Computed values

In the lab, Ni1 O3 Ti1 (R-3) shows a saturation moment per atom of 0.446 μB (in a saturating field, 1.5 K, pulsed-field magnetisation). Within DFT-HSE06, Ni1 O3 Ti1 in R3 is found to have a net magnetization of 0.40 Bohr magnetons per atom.
Cu3 Ti2 in I4/mmm was studied in HISS (remark: doubtful: the k-mesh, or the interpolation on it, may be too coarse), where its net magnetization equals 0.39 Bohr magnetons per atom.
Br2 Mn1 in C2/m was studied in r²SCAN+D3(BJ), where its net magnetization equals 0.00 Bohr magnetons per atom.
ordered Zr₀.₅Ti₀.₅Co in Fm3̄m was studied in BEEF-vdW, where its net magnetization equals 0.47 Bohr magnetons per atom.
La2MnZnAs2S2 in P-4m2 (-0.5% biaxial strain in the (100) plane) was studied in MVS, where its net magnetization equals 0.00 Bohr magnetons per atom.
Experiment gives unstrained Al1 Fe3 (Fm-3m) a saturation moment per atom of 1.3 μB. Within TM, Al1 Fe3 in Fm3̄m (-3.6% uniaxial strain along [111]) is found to have a net magnetization of 1.48 Bohr magnetons per atom.
Within DFT-HSE06, Ir1 Mn1 Ru1 Ti1 in P4₂/mmc is found to have a net magnetization of 1.03 Bohr magnetons per atom.
Within PBEsol+SOC, Fe1 Li4 N2 in Immm is found to have a net magnetization of 0.34 Bohr magnetons per atom.